Simulation summary

compound; space group; system; functional; remark; result; lab value
HfO2:(La,F) in the polar Pca2₁ phase, 3.12% cation-site La and 1.56% anion-site F; -; stress-free, one quasi-random Hf31LaO63F cell, single domain, axis 1 the long one and 3 along the polarization as counted from fluorite; r2SCAN+rVV10; not checked against measurements; "second-order elastic constant C44 95 GPa; second-order elastic constant C55 96 GPa; second-order elastic constant C66 135 GPa"; -
O vacancy with added NH near the interface of amorphous Al2O3 on amorphous InGa3Zn2O8; -; 0.3 Å into the amorphous InGa3Zn2O8 from interface 1; hybrid DFT (HSE06); "one site in one model; the passivant doesn't stay bonded at the defect; not checked against measurements"; binding energy with respect to a gas-phase NH radical, positive when bound, with charge q = +1 before and after 3.31 eV; -
aqueous conversion of [ZnF3(H2O)2]⁻ (trigonal bipyramidal, singlet) to [ZnF3(H2O)3]⁻ (octahedral, singlet); -; balanced by liquid water; ωB97M-V/SMD//B3LYP-D4 with 12 explicit outer waters and a learned potential's vibrations; "not checked against measurements; unsure by about 10 kJ/mol"; standard free energy change ΔG° at 25 °C 4.0 kJ mol⁻¹; -
Y-doped polar orthorhombic ZrO2 (Pca2₁) with Y on 6.25% of cation sites and charge-compensating vacancies on 1.56% of O sites; -; (111) film at -2% biaxial strain, one quasi-random Zr30Y2O63 cell, single domain, axis 1 the long one and 3 along the polarization as counted from fluorite; DFT (r2SCAN); not checked against measurements; "second-order elastic constant C11 381 GPa; second-order elastic constant C22 388 GPa; second-order elastic constant C33 384 GPa; second-order elastic constant C23 135 GPa; second-order elastic constant C13 130 GPa; second-order elastic constant C12 164 GPa"; -
Si(110) covered by 1 ML H (one per top Si atom); -; etch step I(g) → I (on its neighbour Si), with the surface's Si-Si parted (the first reaction of I• near the Si-Si chain bond of (*Si)(*SiH)2SiI), 1.25 nm² cell; HSE06-D3(BJ)//r2SCAN+rVV10 with a CCSD(T) cluster correction; "not checked against measurements; without the halogen atom's spin-orbit coupling"; "pre-reaction adsorption energy, negative for a bound state -0.29 eV; energy of the product relative to the separated reactants -0.26 eV"; -
amorphous Si3N4 surface with 4.3 NH2 nm⁻² and 4.3 NH nm⁻²; -; "reaction N-H* + Mo(NMe2)4 → N-Mo(NMe2)3* + HNMe2 (Mo(NMe2)4 = tetrakis(dimethylamido)molybdenum) at a full inhibitor layer of acetic acid (bound by AcOH + NH2* → C2H3O2* + NH3; 4.3 per nm²), less one molecule per cell,, 1.16 nm² cell, gas at 10 Pa"; transition-state theory on rev-vdW-DF2//r2SCAN+rVV10; "not checked against measurements; its edge-sharing tetrahedra may be unusually reactive; its electronic state is in doubt; one patch of a glass that a learned potential made; the slab has a lower form; with estimated vibrations"; lg(k_rev/s⁻¹), T = 250 °C 2.7; -
amorphous WO3 with 4.1 OH per nm² (a model of tungsten's native oxide) versus amorphous SiO2 with 4.1 OH per nm²; -; initial uptake of RuO4 with no inhibitor, precursor at 10 Pa; transition-state theory on r2SCAN+rVV10 (no better than guessing on published processes); "this method missed its lab check on sticking probabilities; first steps on ideal surfaces, not a film's selectivity; one patch of a glass that a learned potential made; the limits are for a further step that takes 1 s or no time; the slab has a lower form; this approach missed its lab check on selectivity; uptake on oxidised W may be too low"; "lower limit of log10 of the uptake rate on oxidised W over that on SiO2 at 150 °C -8.7; lower limit of log10 of the uptake rate on oxidised W over that on SiO2 at 250 °C -9.3; lower limit of log10 of the uptake rate on oxidised W over that on SiO2 at 350 °C -9.6; upper limit of log10 of the uptake rate on oxidized W over that on SiO2 at 150 °C 11.8; upper limit of log10 of the uptake rate on oxidized W over that on SiO2 at 250 °C 11.9; upper limit of log10 of the uptake rate on oxidized W over that on SiO2 at 350 °C 11.9"; -
CH3CH2CH2 adsorbed on the (110) facet of Al3Ti with Al as the terminating layer; -; -; optB88-vdW//rev-vdW-DF2; the same calculation in rev-vdW-DF2 missed its lab check; formation energy referenced to gas-phase CH4 and H2 1.67 eV; -
amorphous SiO2 with 4.1 OH per nm²; -; reaction O-H* + Ru(EtCp)(dmpd) → O-Ru(EtCp)* + Hdmpd (Ru(EtCp)(dmpd) = (2,4-dimethylpentadienyl)(ethylcyclopentadienyl)ruthenium), 1.45 nm² cell, gas at 10 Pa; transition-state theory on ωB97M-V//r2SCAN+rVV10; "r2SCAN+rVV10 missed its lab check on sticking probabilities; an approximate top, which may be no true saddle; one patch of a glass that a learned potential made; the product can fall back, so it assumes a further step that takes 1 s; the slab has a lower form"; "log10(net TOF / s⁻¹) at 150 °C, without competing reactions -2.8; log10(net TOF / s⁻¹) at 250 °C, without competing reactions -1.0; log10(net TOF / s⁻¹) at 350 °C, without competing reactions 0.0; log10(net TOF / s⁻¹) at 450 °C, without competing reactions 0.6"; -
hydrolytic cleavage of the germanium–oxygen bond of the GeO2 model compound Ge(OGeH3)(OH)2-OGeH3 by H2O in an aqueous medium; -; 3 further explicit waters, in pure water, associative path; ωB97M-V/C-PCM//B3LYP-D4; "this method missed its lab check; the change with temperature is unreliable"; "log10 of the Eyring rate constant per bond (s⁻¹) in pure water at 80 °C 1.3; log10 of the Eyring rate constant per bond (s⁻¹) in pure water at 160 °C 1.5"; -
AlH(CH3)F(a) → AlHF(a) + CH3(a) at the Al-terminated RuAl(100) surface; -; -; rev-vdW-DF2; this method puts whole depositions too far uphill; reaction energy E_rxn, non-interacting separate adsorbates 0.63 eV; -
the gas-phase dissociative electron attachment e⁻ + SnFI2 → SnI2⁻ + F; -; -; r2SCAN-D4//ωB97X-D3(BJ); not checked against measurements; reaction threshold energy from thermochemistry at 0 K 1.38 eV; -
clean amorphous InGaZnO4; -; "Si atom (in a molecule with no bond to the surface; bonded to 3 H and Si; one of 2 alike) of intact adsorbed Si2H6, coverage 0.86 per nm²"; HSE06 ΔSCF on r2SCAN+rVV10 geometries; "not checked against measurements; one small patch, and a learned potential made the glass; at best metastable, as a reacted form is lower"; BE(Si 2p3/2) − BE(Si 2p3/2, Si bonded to 3 H and Si in Si2H6 gas) -0.58 eV; -
Cl at the Σ5 (210)[001] symmetric tilt grain boundary in fcc Cu; -; most stable site, one solute atom per 0.86 nm²; DFT (r2SCAN); -; "shortest Cl-Cu distance from the solute 2.20 Å; Bader charge of the chlorine solute -0.62 e; Voronoi volume of the Cl solute 13.9 Å^3"; -
a rearranged form of hydroxylated hexagonal La2O3(0001), with OH, after replacing 10.0 OH per nm² by F; -; 1.20 nm² cell; r2SCAN+rVV10; a rebuilt layer, which a real surface needn't reach; "avg. Bader partial charge prior to modification, surface La binding 3 added F 2.15 e; avg. Bader partial charge, surface La carrying 3 added F, after modification 2.19 e; mean interatomic distance, prior to modification, along the La–O back bonds that stay intact, for surface La binding 3 added F 2.455 Å; mean La–O back-bond length after modification, intact back bonds of surface La bonded to 3 added F 2.440 Å"; -
bare Co(0001); -; "reaction Hf(NMe2)4 → C8H23HfN4* + H* (by C-H scission; Hf(NMe2)4 = tetrakis(dimethylamido)hafnium) at a full inhibitor layer of 3-hexyne (bound by hexyne → C6H9* + ½ H2; 3.4 per nm²), 1.47 nm² cell, gas at 10 Pa"; transition-state theory on optB88-vdW//r2SCAN+rVV10; "not checked against measurements; a higher saddle may lie on the way; a product has no bond to the surface, and might desorb; with estimated vibrations"; lg(k_rev/s⁻¹), T = 250 °C 2.5; -
fluorite-type CoSi2; -; vacancy–zirconium defect pair (Vac_Co–Zr_Co), in the lowest form on its migration path; RPBE; "a rival form or path lies close; not checked against measurements"; relaxation volume ΔV_rel 12.3 Å^3; -
Y2CoGa8; P4/mmm; r2SCAN structure; r2SCAN + Boltzmann transport with a constant mean free path; not checked against measurements; "transverse orbital magnetoresistance Δρ/ρ at Bλ = 100 T nm (averaged over three axes) 2.7 %; transverse orbital magnetoresistance Δρ/ρ at Bλ = 1000 T nm (averaged over three axes) 58 %; longitudinal orbital magnetoresistance Δρ/ρ at Bℓ = 100 T nm, averaged over three axes 1.3 %; longitudinal orbital magnetoresistance Δρ/ρ at Bℓ = 1000 T nm, averaged over three axes 18 %"; -
O at an interstitial site in amorphous In-Ga-Zn oxide (In:Ga:Zn = 1:1:4 at. ratio); -; at a site where it rests at charge 0 as a peroxide ion, with O bonded to Zn at 2.00 Å, In at 2.23 Å, and O bonded to Zn at 1.97 Å, Zn at 1.98 Å, Fermi level at the conduction band minimum, against ½O2; hybrid DFT (HSE06); "a learned potential made the glass; not checked against measurements, and a related check on crystals missed; one site in one model"; E_form, charge state 0 0.75 eV; -
added ruthenium atom in amorphous SiO2 with OH/Si = 1/6; -; charge 0, mean over cells; PBEsol on r2SCAN geometries; "not checked against measurements; the glass is a bond-switching model; a lower path may be missing"; diffusion barrier for 10 Å of travel starting at the global-minimum site 2.04 eV; -
fluorinated rutile SnO2(110) with terminal and bridging F coverages of 4.7 and 4.7 nm⁻²; -; "surface O atom (bonded to 3 Sn; 2.0 Å below the surface's top heavy atom; one of 12 alike)"; r2SCAN ΔSCF on r2SCAN+rVV10 geometries; its lab check passed, but had no case like this; "vacuum-referenced O 1s core-level binding energy calibrated against one experimental peak 538.73 eV; oxygen 1s core-electron binding energy shift (ΔCEBE) from the same level in the substrate 0.08 eV; O 1s BE shift from the substrate line (initial-state part only) -0.11 eV; final-state component of the O 1s CLS (referenced to the substrate line) 0.19 eV"; -
interstitial C near SiO2 on the (0001) and (000-1) faces of 4H-SiC; -; 6.8 Å into the 4H-SiC from interface 1, the Si face, (0001), of 4H-SiC against SiO2, bonded to 1 C + 2 Si at charge +2, bonded to 1 C + 3 Si at charge -2; hybrid DFT (HSE06); "one site in one model; this method missed its lab check"; "0/-1 trap level above the valence band edge of amorphous SiO2 4.46 eV; (0/-1) charge transition level below the CBM of amorphous SiO2 3.01 eV; (-1/-2) charge transition level above the VBM of 4H-SiC 2.76 eV; thermodynamic charge-transition level ε(-1/-2) below the conduction-band minimum of 4H-SiC 0.38 eV; -1/-2 trap level above the valence band edge of amorphous SiO2 4.83 eV; (-1/-2) charge transition level below the CBM of amorphous SiO2 2.64 eV"; -
single Rh adatom at an A-type step on Rh(111) with 50% Si in the edge row, at every other site; -; -; DFT (PBEsol); "the same calculation in r2SCAN+rVV10 missed its lab check on metal adatoms; the adatom is metastable, as it's lower once it enters or rearranges the surface; the added element's arrangement is assumed"; adatom adsorption energy at the lower step edge, referenced to the isolated atom (negative if bound) -6.363 eV; -
the reaction Al(CH3CH(CH3)O)(C2H5)* → Al(CH3CH(CH3)O)* + C2H5* on Al-terminated γ-TiAl(110); -; -; optB88-vdW//rev-vdW-DF2; this method puts whole depositions too far uphill; reaction energy E_rxn, non-interacting separate adsorbates 0.88 eV; -
gaseous di-sec-butylamine (HNsBu2); -; "C atom (bonded to 3 H and C; the 2nd highest in binding energy of 3 such), isolated molecule"; r2SCAN on r2SCAN+rVV10 geometries; -; "ground-state QTAIM charge of C -0.07 e; Bader charge on C in the core-hole state, including the charge of the hole -1.11 e"; -
AlN; -; carbon substituting for nitrogen, charge -1, no free-carrier scattering, 1e20 defects/cm³, averaged over directions; r2SCAN + T-matrix and Boltzmann transport; "this method missed its lab check on dopants that give free carriers; the defect's scattering is probably a little low; the change in the bonds probably reaches beyond the atoms calculated"; "phonon heat conductivity at a temperature of 200 K 582 W/(m·K); phonon heat conductivity at a temperature of 400 K 203 W/(m·K); phonon heat conductivity at a temperature of 600 K 123 W/(m·K)"; -
cubic SrTiO3; -; chromium substituting for strontium; hybrid DFT (HSE06); "less sure for a partly filled d or f shell; the host's gap is unsure; this method missed its lab check"; "(3+/+) defect level above the top of the valence band 1.06 eV; (3+/+) defect level below the bottom of the conduction band 2.27 eV; (+/0) defect level above the top of the valence band 2.93 eV; (+/0) defect level below the bottom of the conduction band 0.40 eV"; -
tetragonal NbTe4; No. 124; -; DFT (r2SCAN); without dispersion, so weakly bound layers or chains may lie too far apart; "lattice parameter a 6.606 Å; cell parameter along the c axis 6.945 Å"; a = 6.502, c = 6.836 Å (295 K, powder XRD)
first transition state in the aqueous cleavage of the Si-Si bond of SiH(SiH3)2-SiH3 (a cluster model of silicon) by OH⁻ with N(CH3)4⁺; -; "3 further explicit waters, etchant at 1 mol/L, its parts already together, associative path; at this point: Si-O forms"; B3LYP-D4/C-PCM; -; "interatomic distance r(Si-Si) for the bond to the departing group 2.404 Å; imag. freq. (abs. value) 113 1/cm; silicon–oxygen separation along the forming bond 2.306 Å; angle between the forming bond and the leaving-group bond 175 degrees"; -
gas-phase reaction SeHBr → SeH + Br; -; -; r2SCAN-D4//PBE0-D3(BJ); -; BDE at 298 K 210.3 kJ mol⁻¹; -
amorphous indium gallium zinc oxide with an atomic ratio of In:Ga:Zn = 2:3:1; -; "O atom (bonded to 2 In, 1 Ga and 1 Zn; 3.94 Å from the defect) at an O vacancy (charge 0; the missing O was bonded to 1 In and 2 Ga; nearest metals Ga at 1.4 Å, Ga at 1.7 Å, In at 2.3 Å, Ga at 3.5 Å and Zn at 3.6 Å)"; DFT (r2SCAN); "not checked against measurements; a learned potential made the glass; with the core hole its sign may differ"; "ΔEB(O 1s, initial state) with respect to the pristine-film O average -0.01 eV; defect-induced initial-state shift in the O 1s binding energy of the same atom 0.12 eV"; -
wurtzite AlN alloyed with In at 8.33% of the cation sites; -; stress-free, one quasi-random Al44In4N48 cell; DFT (r2SCAN); the same calculation in r2SCAN+rVV10 missed its lab check; kt² 5.9 %; -